Simulation summary

[r²SCAN] Hf2Te (space group C2/m), +1% (001) biaxial strain: density of states within about 0.4 eV of the Fermi level = 0.664 states/eV per atom, energy relative to the unstrained cell = 2.393 meV/atom, mean in-plane stress, positive in tension = 1.595 GPa
[PET-MAD-S 1.6+D3(BJ) (machine-learned potential)] InSCl (space group R3m): bulk modulus = 25 GPa
[r²SCAN] Gd3Al5O12 (space group Ia-3d), on the lattice of Gd3Ga5O12: Poisson's ratio (Hill average) = 0.216, longitudinal speed of sound in a polycrystal = 6.880 km/s, transverse speed of sound in a polycrystal = 4.141 km/s, elastic Debye temperature = 598.1 K
[WC] V3Ta5 (space group P4/mmm): density of states within about 0.2 eV of the Fermi level = 1.619 states/eV per atom
[HSE06@PBE] 2H-Si0.5Ge0.5: calculated band gap = 0.97 eV; vs experiment: Si0.5Ge0.5 (alloy, amorphous): optical gap 1.45 eV (film, hydrogenated a-Si,Ge:H, about 50 at.% Ge, glow discharge, Tauc plot)
[BEEF-vdW] Ti2Fe2Rh2SiAl (space group P-4m2), constrained to the Ti2Fe2Rh2GaAl lattice: net magnetic moment = 0.12 μB/atom
[r²SCAN] La2Rh4CoBi3 (space group P-4m2): density of states within about 0.2 eV of the Fermi level = 0.605 states/eV per atom, shear modulus (Hill average) = 26.75 GPa, Young's modulus (Hill average) = 74.29 GPa, elastic constant C11 = 153.2 GPa, elastic constant C12 = 64.55 GPa, elastic constant C13 = 107.3 GPa
[MACE-MPA-0 (machine-learned potential)] Si3NbHf2N6 (space group P3m1): lowest optical phonon at the zone centre (negative if imaginary) = -198.6 cm⁻¹
[HSE06] ordered In0.2Ga0.8P0.4As0.6 (space group Imm2), -4.5% biaxial strain parallel to (001), zero out-of-plane strain: calculated band gap = 1.66 eV
[r²SCAN] InGa4P3Bi2 (space group R3m): formation energy = -0.18 eV/atom
[PBEsol] Ba2MnNiAs2N (space group P1), 120° spiral spin structure: lattice constant a = 4.047 Å, lattice constant b = 6.037 Å, lattice constant c = 6.686 Å, density = 6.455 g/cm³, mean distance to the nearest neighbour = 2.239 Å
[RPA@r2SCAN] VPd2Au (space group R-3m): formation energy = -0.16 eV/atom
[AM05] Cs2Na2HgSb2 (space group R-3m) (remark: doubtful: it includes the strain energy of another functional's geometry): formation energy = -0.34 eV/atom
[PBEsol] Co4ZnSi3 (space group R3), -2.4% biaxial strain parallel to (0001), zero out-of-plane strain: calculated band gap = 0.00 eV
[SOGGA] SrGaSiH (space group P3m1), -2.4% (10-10) biaxial strain: volume = 17.1 Å³/atom; vs experiment: unstrained SrGaSiH (P3m1): volume 19.00 Å³/atom (diffraction)
[HSE06] Ir2Sn2SeS (space group Pc): volume = 19.3 Å³/atom